Simulation summary

Au8Bi2S (space group P21/m), spin-restricted
functional: r2SCAN+rVV10
calculated band gap: 0.00 eV

Ge2Sb4Te3 (space group P-3m1)
functional: r2SCAN+D4
magnetic moment: 0.00 μB/atom

LiHgPb2 (space group P4/mmm)
functional: r²SCAN
density: 10.19 g/cm³
energy above competing phases: 54 meV/atom
cohesive energy: 2.05 eV/atom
states at Fermi level: 0.34 per eV per atom

MnScO3 (space group Cc)
functional: r²SCAN
lead of the best altermagnetic order over the best other: -14.6 meV per magnetic atom

Cr2Cd2C (space group P-3m1)
functional: r²SCAN
shear modulus: 54 GPa
Young's modulus: 138 GPa

Y6As5S (space group P3112)
functional: r2SCAN+rVV10
density: 5.45 g/cm³
energy above competing phases: -4 meV/atom
cohesive energy: 5.65 eV/atom
states at Fermi level: 0.17 per eV per atom

V2WO7 (space group Cm)
functional: r2SCAN+U+rVV10
volume: 12.3 Å³/atom

Sn2TaO6 (space group P-3)
functional: r2SCAN+rVV10
density: 7.36 g/cm³
energy above competing phases: 145 meV/atom
cohesive energy: 5.82 eV/atom

ScSi2O6 (space group P-1)
functional: r²SCAN
volume: 12.1 Å³/atom

BeMnAlBO6 (space group C2)
functional: HSE06
magnetic moment: 0.00 μB/atom

Ru2InSb5 (space group P21)
functional: r2SCAN+rVV10
volume: 23.8 Å³/atom

Cs5Li3Al6TiF30 (space group Cm)
functional: r²SCAN
density: 3.43 g/cm³
cohesive energy: 4.97 eV/atom

Heusler Co2FeSi(110) surface
functional: r2SCAN+rVV10
work function: 4.96 eV

VRh (space group Pm-3m)
functional: r2SCAN+rVV10
volume: 13.8 Å³/atom
lab value: VRh (P4/mmm): volume 13.58 Å³/atom (diffraction)

W5Ga (space group P4/nmm), no spin
functional: r²SCAN
density: 17.46 g/cm³
cohesive energy: 7.06 eV/atom
states at Fermi level: 0.439 per eV per atom

BaGa2GeSe6 (space group P32), no spin
functional: r²SCAN
density: 5.00 g/cm³
cohesive energy: 3.66 eV/atom
lab value: BaGa2GeSe6 (trigonal, R3): density 5.201 g/cm³ (calculated from lattice parameters, X-ray)

NbF3 (space group Cmmm)
functional: r²SCAN
magnetic moment: 0.00 μB/atom

MgBe5N4 (space group R3m)
functional: r²SCAN
bulk modulus: 203 GPa

ordered ZnSe0.875S0.125 (space group C2)
functional: HSE06
calculated band gap: 2.42 eV

Ba3Ta4ReO15 (space group P4/mbm)
functional: HSE06
Young's modulus in HSE06: 265 GPa
shear modulus in HSE06: 105 GPa
bulk modulus: 186 GPa

CuTe2F (space group P21/c)
functional: optB86b-vdW
magnetic moment: 0.00 μB/atom

Ti2RuO6 (space group Cmmm)
functional: r²SCAN
largest atomic moment: 1.03 μB
magnetisation: 0.00 T
size of the spin polarisation at Fermi level: 46 %

L21 Co2MnSb(110) surface
functional: r²SCAN
work function: 4.36 eV

CsMo2Br6Cl (space group I41/amd)
functional: r2SCAN+U
formation energy: -1.15 eV/atom